Calculated properties

| crystal | space group | case | method | result | experiment |
|---|---|---|---|---|---|
| CuBaSeF | P4/nmm, tetragonal | - | PBEsol | lattice constant a 4.168 Å; lattice parameter c 9.041 Å; crystal density 6.319 g/cc; mean nearest-neighbour distance 2.552 Å | a = 4.239, c = 9.122 Å |
| Hf3Ti3C4 | P3m1 | at 12 GPa | r2SCAN | lattice constant a 3.120 Å; lattice parameter c 15.31 Å; crystal density 9.354 g/cc; mean nearest-neighbour distance 2.131 Å; shortest Hf nearest-neighbour distance 2.162 Å; largest Hf–ligand distance in the first coordination shell 2.287 Å | - |
| Ga4Fe3V9 | Pm, monoclinic | - | PBE | lattice constant a 4.695 Å; cell parameter along the b axis 4.673 Å; lattice parameter c 9.420 Å; β (conventional cell) 90.30 ° | - |
| ordered InSe0.5S0.5 | P3m1, trigonal | at 1.5 GPa | PBE+D3(BJ) | lattice constant a 3.918 Å; lattice parameter c 15.93 Å; crystal density 5.344 g/cc; mean nearest-neighbour distance 2.581 Å; shortest S nearest-neighbour distance 2.534 Å; largest S–ligand distance in the first coordination shell 2.535 Å | - |
| AlB5P6 | Amm2 | at 1 GPa | PBE+D3(BJ) | lattice constant a 6.640 Å; cell parameter along the b axis 3.271 Å; lattice parameter c 17.47 Å; crystal density 2.336 g/cc; mean nearest-neighbour distance 1.878 Å; shortest B nearest-neighbour distance 1.782 Å | - |
| Cr3Co2Ba5O14 | P1, triclinic | - | PBE+U | lattice constant a 5.820 Å; cell parameter along the b axis 5.823 Å; lattice parameter c 12.13 Å | - |
| Ti2Ga2SnGe | P4mm | +0.5% uniaxial strain along [110] | PBEsol | lattice constant a 4.045 Å; lattice parameter c 6.473 Å; crystal density 6.689 g/cc; mean nearest-neighbour distance 2.648 Å; shortest Ti nearest-neighbour distance 2.729 Å; largest Ti–ligand distance in the first coordination shell 2.871 Å | - |
| SbInNi2O6 | R3, rhombohedral | - | PBEsol | lattice constant a 5.204 Å; lattice parameter c 13.98 Å; crystal density 6.837 g/cc; mean nearest-neighbour distance 2.019 Å; shortest In nearest-neighbour distance 2.114 Å; largest In–ligand distance in the first coordination shell 2.268 Å | a = 5.216, c = 14.014 Å (ordered corundum derivative (Ni3TeO6 type), powder, hexagonal setting, quoted from earlier experiment) |
| HfAl2PbO6 | Imm2, orthorhombic | - | PBE | lattice constant a 5.449 Å; cell parameter along the b axis 7.524 Å; lattice parameter c 5.286 Å; crystal density 8.209 g/cc; mean nearest-neighbour distance 1.980 Å | - |
| GaInO3 | R-3, rhombohedral | - | PBEsol | lattice constant a 5.233 Å; lattice parameter c 14.07 Å; crystal density 6.943 g/cc; mean nearest-neighbour distance 1.986 Å; shortest Ga nearest-neighbour distance 1.958 Å; largest Ga–ligand distance in the first coordination shell 2.069 Å | - |
| PdPtGeSi | P2_1/m, monoclinic | +1% biaxial strain in the (001) plane | PBE | lattice constant a 5.801 Å; cell parameter along the b axis 3.649 Å; lattice parameter c 6.104 Å; crystal density 10.34 g/cc; mean nearest-neighbour distance 2.472 Å; shortest Ge nearest-neighbour distance 2.552 Å | - |
| AlMo2WN4 | Cm, monoclinic | +0.75% biaxial strain in the (001) plane | PBE | lattice constant a 12.42 Å; cell parameter along the b axis 3.109 Å; lattice parameter c 5.826 Å; crystal density 7.527 g/cc; mean nearest-neighbour distance 1.943 Å; shortest Mo nearest-neighbour distance 1.997 Å | - |